Computed values

compound, space group, case, experiment, method, remark, result
NbTiBa2O6, "Fm-3m, #225", -, -, PBEsol, -, average DOS within approximately ±0.2 eV of the Fermi level 0.216 states/eV per atom
Zr3Pb2CaO9, "Amm2, #38", under uniaxial strain of +1% in the [010] direction, -, PBEsol, -, total energy per atom referenced to zero strain 0.782 meV atom⁻¹; stress along the uniaxial loading direction (positive for tension) 1.802 GPa
AlFe3O6, "R3, #146", -, -, PBE, doubtful, calculated bandgap energy 0.52 eV
PtTe, "P6_3mc, #186", -, -, r2SCAN, doubtful: it includes the strain energy of another functional's geometry, relative energy vs. the R-3m polymorph 262.4 meV atom⁻¹
ordered W0.5Mo0.5, "R-3m, #166", external pressure of 6 GPa, -, PBEsol, -, average DOS within approximately ±0.2 eV of the Fermi level 0.749 states/eV per atom; mean carrier speed at the Fermi energy 6.929 10⁵ m/s
AlInSeTe, "P3m1, #156", -0.8% biaxial strain parallel to (0001), -, rev-vdW-DF2, -, conduction-band effective mass 0.12 m_0
ordered Ge0.5Sn0.5O, "P4mm, #99", -, -, LDA, -, atomic volume 14.7 Å^3/atom
GaB4P5, "Cm, #8", -, -, GFN1-xTB (tight binding), doubtful, conduction-band effective mass 0.50 m_0
Na2SO4-V, -, +1.5% biaxial strain parallel to (001), -, WC, -, total energy per atom referenced to zero strain 1.627 meV atom⁻¹; average in-plane stress (σ_xx + σ_yy)/2 (tensile > 0) 1.306 GPa
ZnMgPI, "P3m1, #156", external pressure of 2 GPa, -, HSE06@PBE, -, calculated bandgap energy 1.83 eV
Bi3Sb3Se2STe6, -, "sheet, +4.5% uniaxial strain in its plane, at right angles to a shortest lattice vector", -, TPSS, doubtful, E_vac − E_CBM 5.11 eV
ordered Sr5Ge1.5Si1.5, "F222, #22", +3% biaxial strain parallel to (100), -, PBEsol, doubtful, average DOS within approximately ±0.4 eV of the Fermi level 0.475 states/eV per atom
Cu3Ge, "P-6m2, #187", -1.5% biaxial strain parallel to (0001), -, PBE, -, atomic volume 13.3 Å^3/atom
TiGeSiO6, "P2, #3", "-3% [010] uniaxial strain, lateral dimensions fixed", -, PBEsol, doubtful, hole eff. mass (directional harmonic avg.) 2.718 m_0
ScGa3O6, "R-3, #148", "R-3 ordering, 50% unlike pairs", -, PBE, -, ΔH_f -2.20 eV/atom
ordered HfS1.5Se0.5, "P3m1, #156", -, -, PBEsol, doubtful, average DOS within approximately ±0.2 eV of the Fermi level 0.141 states/eV per atom
Al3NAs2, I-4m2, -, -, PBEsol, -, C33 109.9 GPa; C44 52.92 GPa; Poisson's ratio (Hill) 0.290; Vickers hardness (empirical model) 7.021 GPa; longitudinal wave velocity of the polycrystalline aggregate 6.403 km s⁻¹; polycrystalline shear wave velocity 3.485 km s⁻¹
GdScO3, Pnma, "+1.6% uniaxial strain along [010], other dimensions held", -, PET-OMat-S (machine-learned potential), -, total energy per atom referenced to zero strain 2.137 meV atom⁻¹; stress along the uniaxial loading direction (positive for tension) 3.228 GPa
Ge5Si, "I-4m2, #119", -, -, PBEsol, -, atomic volume 22.3 Å^3/atom
GaTi3O6, "R3, #146", -, -, PBEsol, -, atomic volume 10.2 Å^3/atom
γ-GaSe, "R3m, #160", "+3% equibiaxial strain in (0001), other strain components zero", unstrained GaSe (R3m): band gap = 2.0 eV, HSE06@PBE, -, calculated bandgap energy 0.88 eV
Ti3HfCN3, R3m, +4.5% biaxial strain in the (0001) plane, -, GFN1-xTB (tight binding), -, total energy per atom referenced to zero strain 44.67 meV atom⁻¹; average in-plane stress (σ_xx + σ_yy)/2 (tensile > 0) 15.09 GPa
Ge4SnS3Te2, "I4mm, #107", -, -, r2SCAN, -, calculated bandgap energy 0.00 eV
ZnTe, F-43m, +2% biaxial strain in the (001) plane, "unstrained ZnTe (zinc blende, F-43m): highest zone-centre phonon = 177 cm⁻¹ (single crystal, 300 K, off-resonance Raman)", bond-order (force field), without LO-TO splitting, highest optical phonon frequency at Γ 238 cm^-1
GeSiCSn, "P3m1, #156", under uniaxial strain of +2.4% in the [0001] direction, -, LDA, -, average DOS within approximately ±0.2 eV of the Fermi level 0.093 states/eV per atom
LaRu4Sb12, Im-3, -, -, PBEsol, -, atomic volume 23.3 Å^3/atom
ordered Ge0.5Si2.5N4, "Pm, #6", under uniaxial strain of -1.5% in the [010] direction, -, GFN1-xTB (tight binding), without LO-TO splitting, highest optical phonon frequency at Γ 864 cm^-1
PtSSe, -, "sheet, +3% biaxial strain in its plane", -, LDA, -, valence band maximum below the vacuum level 6.06 eV
wurtzite GaSb, -, +1% biaxial strain parallel to (10-10), -, PET-OMat-S (machine-learned potential), -, atomic volume 30.5 Å^3/atom
PtHfS2Se2, "P3m1, #156", under uniaxial strain of +2% in the [1-100] direction, -, PBE+D3(BJ), doubtful: the gap is so narrow that the bands may be inverted, hole eff. mass (directional harmonic avg.) 0.915 m_0
ordered Mg0.5Zn0.5O, "R-3m, #166", "+4.5% [0001] uniaxial strain, lateral dimensions fixed", -, MACE-MPA-0 (machine-learned potential), -, total energy per atom referenced to zero strain 17.73 meV atom⁻¹; stress along the uniaxial loading direction (positive for tension) 12.33 GPa
GaN, P63/mmc, -, "GaN (wurtzite, P63mc): band gap = 3.42 eV (300 K)", PBEsol, -, calculated bandgap energy 1.19 eV